Calculations on IrNiSi4 in R-3m (+1.6% uniaxial strain along [0001], other dimensions held) with LAK yield a DOS within ~0.2 eV of E_F of 0.183 states/eV per atom.

Calculations on SiTe2 in I4/mcm (under 4.5 GPa) with WC yield a mean atomic volume of 23.1 A^3/atom.

With SevenNet-0 (machine-learned potential), we obtain for FeGaSi2 in Cmcm a compression modulus of 155 GPa.

With MACE-MPA-0 (machine-learned potential), we obtain for Al3SbO7 in R3m an isotropic shear modulus μ (Hill approximation) of 69.39 GPa, a VRH Young's modulus of 176.9 GPa, a C11 of 241.0 GPa, a C12 of 102.6 GPa, a C13 of 83.48 GPa and a C33 of 176.0 GPa.

Calculations on AgC6F5 in Cmcm ([001]–[100] shear strain: +1.12%) with HSE06+D3 yield a calculated VBM–CBM gap of 4.14 eV.

With HSE06 hybrid DFT, we obtain for YBa2Ag3O6 in P4/mmm (under 8 GPa) a calculated VBM–CBM gap of 0.00 eV.

With v2-sregTM, we obtain for CrTe2 in Pnnm (remark: not the ground state) a calculated VBM–CBM gap of 0.00 eV.

With SevenNet-0 (machine-learned potential), we obtain for V6ON5 in I4/mmm a mean atomic volume of 10.0 A^3/atom.

With MS-PBEl, we obtain for chalcopyrite AgGaTe2 (+1.5% biaxial strain in (001), no Poisson relaxation) a calculated lowest direct band-gap energy E_dir of 0.357 eV. As measured, unstrained AgGaTe2 (chalcopyrite, I-42d) has a band gap of 1.32 eV (300 K).

Calculations on Ta2W3Mo2 in R-3m with DFT-LDA yield a mean atomic volume of 15.8 A^3/atom.

With r2SCAN meta-GGA, we obtain for NbCu7 in Fm-3m a mean atomic volume of 12.7 A^3/atom.

Calculations on KNbO3 in Pm-3m (+3% uniaxial strain along [001]) with r2SCAN meta-GGA yield a mean atomic volume of 13.0 A^3/atom. Experimentally, unstrained KNbO3 (P4mm) has a volume of 12.98 Å³/atom (diffraction).